{"compound": "Pb2HfTiO6", "space_group": "P4mm", "method": "PBEsol", "average volume per atom [Å³ per atom]": 13.4}
{"compound": "beta-manganese dioxide", "method": "PBEsol", "remark": "not the ground state", "average volume per atom [Å³ per atom]": 9.2, "experimental value": "volume = 9.24 Å³/atom (diffraction)"}
{"compound": "Pb2HfZrO6", "space_group": "P4/mmm", "method": "r2SCAN", "average volume per atom [Å³ per atom]": 14.3}
{"compound": "Sn3PO4F3", "space_group": "R3", "method": "PBE", "average volume per atom [Å³ per atom]": 18.8, "experimental value": "volume = 17.34 Å³/atom (diffraction)"}
{"compound": "double perovskite MgLa2TiO6", "method": "PBE", "average volume per atom [Å³ per atom]": 12.5, "experimental value": "volume = 12.10 Å³/atom (diffraction)"}
{"compound": "Ti3VO8", "space_group": "Cm", "system": "biaxially strained by -0.5% in the (001) plane", "method": "PBE", "average volume per atom [Å³ per atom]": 12.1}
{"compound": "ZrSi2-type hafnium disilicide", "method": "SevenNet-0 (machine-learned potential)", "average volume per atom [Å³ per atom]": 16.4, "experimental value": "volume = 16.23 Å³/atom (diffraction)"}
{"compound": "TaNb4N5", "space_group": "P-6m2", "system": "-2.4% biaxial strain in the (11-20) plane", "method": "PBEsol", "average volume per atom [Å³ per atom]": 10.3}
{"compound": "Cu4BN2Cl", "space_group": "P4/mmm", "method": "PET-OMAD-S (machine-learned potential)", "average volume per atom [Å³ per atom]": 11.7}
{"compound": "Ga4AlP5", "space_group": "I-4m2", "method": "PBE", "average volume per atom [Å³ per atom]": 20.9}
{"compound": "GeZrO3", "space_group": "Pm-3m", "method": "PBE", "average volume per atom [Å³ per atom]": 14.2}
{"compound": "AlN", "space_group": "F-43m", "system": "-0.8% biaxial strain in the (110) plane", "method": "MEAM (force field)", "average volume per atom [Å³ per atom]": 10.3, "experimental value": "unstrained AlN (P63mc): volume = 10.43 Å³/atom (diffraction)"}